Calculated properties

Experiment gives MnCr2S4 (Fd-3m) a = 10.116 Å (X-ray diffraction of powdered crystals). With r2SCAN+D4, we obtain for joegoldsteinite (manganese thiochromite) a lattice parameter a of 10.058 Å. Experiment gives CsGdZnTe3 (Cmcm) a = 4.416, b = 16.715, c = 11.699 Å (153 K, diffraction, on the paper's own axes). With PBE+D3, we obtain for CsGdZnTe3 (Cmcm) a lattice parameter a of 4.378 Å, a lattice constant b of 16.686 Å and a c of 11.618 Å.